Calculated properties

[PBE+D3(BJ)] monoclinic WMoS4 [Pm, monoclinic], two-dimensional structure, 1-layer: E_f = -0.90 eV/atom
[PBEsol] tetragonal HfWO4 [P4/mmm, tetragonal], Nb(Hf) center, 1-in-4 replacement: DOS near EF (about ±0.4 eV) = 0.766 states/eV per atom
[rev-vdW-DF2] tetragonal FeTe [P4/nmm]: a = 3.616 Å, lattice parameter c = 6.474 Å, ρ = 7.198 g/cm^3, avg. NN distance rNN = 2.566 Å, average interlayer spacing = 6.473 Å [observed: a = 3.822, c = 6.281 Å (tetragonal, polycrystal, 300 K, XRD Rietveld refinement), density = 6.8 g/cm³ (tetragonal, 298 K)]
[PBEsol] monoclinic Cd2Zn2S3Se [Pm, monoclinic], V(S)⁰ center (site 3 of 3), 32-atom cell, chemical potentials of the pure elements: E_form = 2.16 eV
[LDA] LiSbBr4 [R-3m], neutral Br vacancy (next to 3 Li), 24-atom cell (remark: doubtful: the moment doesn't fit the electron count, so bands are partly filled on this k-mesh): net spin magnetization integrated over the cell = 0.554 μ_B, max. atomic spin moment ms = 0.109 μ_B
[PBEsol] orthorhombic zirconium(IV) oxide (ZrO2) [Pca2_1, orthorhombic], (100) face, slab thickness = 13.3 Å: electron affinity = 3.65 eV [observed: ZrO2 (phase not stated): electron affinity = 2.07 eV]
[r2SCAN] galena (lead monosulfide) [Fm-3m, cubic]: average volume per atom = 26.7 A^3/atom [observed: volume = 25.86 Å³/atom (120 K, diffraction)]
[WC] tetragonal MgZnS2 [P-4m2, tetragonal]: average volume per atom = 20.8 A^3/atom
[r²SCAN+D3(BJ)] Hf2Zr3S10 [C2/m], sheet, 1 layer: energy of cleavage = 0.33 J/m2
[SevenNet-0 (machine-learned potential)] rhombohedral NaLiNb2O6 [R3, rhombohedral]: E_f = -2.46 eV/atom
[MACE-MPA-0 (machine-learned potential)] ScSbSeTe2 [R3m] (remark: doubtful: it includes the strain energy of another functional's geometry): E_f = -0.76 eV/atom
[PBEsol] MnP-type chromium(III) phosphide, (100) face, slab thickness = 10.6 Å (remark: doubtful): avg. NN distance rNN = 2.290 Å, distance between the top and bottom atomic planes of the slab = 9.669 Å, minimum interatomic distance = 2.251 Å
[PBE] dhcp Co [P63/mmc], (0001) surface, 4.0 Å film: DOS near EF (about ±0.2 eV) = 0.817 states/eV per atom, spin polarisation in the vicinity of the Fermi level = -61.24 %, max. atomic spin moment ms = 1.723 μ_B
[PBE+D3(BJ)] orthorhombic LiBiCl2Br2 [Cmmm, orthorhombic], two-dimensional structure, 1-layer: energy of cleavage = 0.24 J/m2
[WC] hexagonal titanium monosilicide (TiSi) [P6_3/mmc, hexagonal] (remark: doubtful): DOS near EF (about ±0.2 eV) = 0.522 states/eV per atom
[r²SCAN+D3(BJ)] monoclinic NbMoReS6 [Cm, monoclinic], two-dimensional structure, 3 ML: avg. NN distance rNN = 2.398 Å, geometric thickness (center to center of the outermost atoms) = 15.54 Å, average interlayer spacing = 6.180 Å